DFT results

Crystal  Symmetry  System  Method  Remark  Result  measured
Ti2Ru2CN  Imm2  -  DFT-PBEsol  -  longitudinal sound velocity vl (polycrystalline) 6.728 km/s; isotropic aggregate VS 3.582 km/s; elastic Debye temperature θD 526.3 K  -
beta-Y2Si2O7  C2/m  -  PET-OMAD-S (machine-learned potential)  -  average volume per atom 13 Å3/atom  volume = 12.92 Å³/atom (280 K, diffraction)
BAl3P3Sb  Amm2  -  SOGGA  -  minimum optical phonon frequency ω_min at the Γ point (imaginary modes negative) 76.58 cm^-1  -
Al2TeSe4  I4/m  under an applied pressure of 1.5 GPa  AK13  -  calculated lowest direct bandgap 2.320 eV  -
Hg2ZnSeTe2  Imm2  under an applied pressure of 3 GPa  DFT (r2SCAN)  -  a 4.335 Å; unit cell dimension b 4.370 Å; lattice parameter c 18.53 Å; density ρ 7.576 g/cm3; mean NN distance 2.625 Å; minimum first-shell distance around Se 2.481 Å  -
Cd2Zn  C2/m  on the lattice of Au2Zn  hybrid DFT (HSE06)  -  calculated electronic band gap 0.0 eV  -
YBiO2I2  P4mm  -  HLE17  -  hole effective mass mh* harmonically averaged over directions 0.798 m_e  -
CuZnBi  Cmcm  -  optPBE-vdW  -  average volume per atom 21 Å3/atom  -
Rb2AgNbO4  I-4  -  hybrid DFT (HSE06)  -  average volume per atom 20 Å3/atom  -
NaLi2BiI6  R3  +3% biaxial strain in the (0001) plane  HSE06+BSE  -  lowest direct exciton binding energy 0.690 eV; first bright exciton energy EX 2.748 eV; BSE refractive index at 589 nm 2.576  -
Au5Sn  R32  -  MACE-MPA-0 (machine-learned potential)  without LO-TO splitting  highest phonon wavenumber at q = 0 (without LO–TO splitting) 120 cm^-1  -
AlSiP  P3m1  -  PET-MAD-S 1.6 (machine-learned potential)  -  enthalpy of formation -0.4 eV per atom  -
BePb3Sn2Te6  C2/m  -  PET-OMAD-S (machine-learned potential)  -  enthalpy of formation -0.2 eV per atom  -
AlCoCuNi  Pmmm  -  WC  -  magnetization M 0.2 μ_B/atom  -
Ti3MoCu2  P4/mmm  -  WC  doubtful: it includes the strain energy of another functional's geometry  enthalpy of formation -0.1 eV per atom  -
Ca2BiBr  R-3m  -  DFT (r2SCAN)  -  electron effective mass m* 0.24 m_e  -
RbBrCl2  R-3m  on the lattice of CsBrCl2  hybrid DFT (HSE06)  -  calculated electronic band gap 3.8 eV  -
Be2CdZn2S5  R3m  -  hybrid DFT (HSE06)  -  minimum optical phonon frequency ω_min at the Γ point (imaginary modes negative) 44.25 cm^-1  -
AlAsGeSe  P3m1  -  optB88-vdW  -  hole effective mass mh* harmonically averaged over directions 0.276 m_e; VRH shear modulus G 19.69 GPa; E_Hill 49.03 GPa; elastic modulus C11 103.1 GPa; elastic modulus C12 23.05 GPa  -
Ag3P11  Cm  -  DFT-PBEsol  doubtful  static k value 13  -
Sr2IrH5  I4mm  under uniaxial strain of +3.6% in the [001] direction  PBEsol+D3(BJ)  -  average volume per atom 13 Å3/atom  -
GaNbO4  F-43m  -  hybrid DFT (HSE06)  -  electron effective mass m* 0.77 m_e  -
Nb4Ru  R-3m  -  DFT (r2SCAN)  -  enthalpy of formation -0.2 eV per atom  -
Ti2BTe  R-3m  -  DFT-PBEsol  -  bulk modulus B 129 GPa  -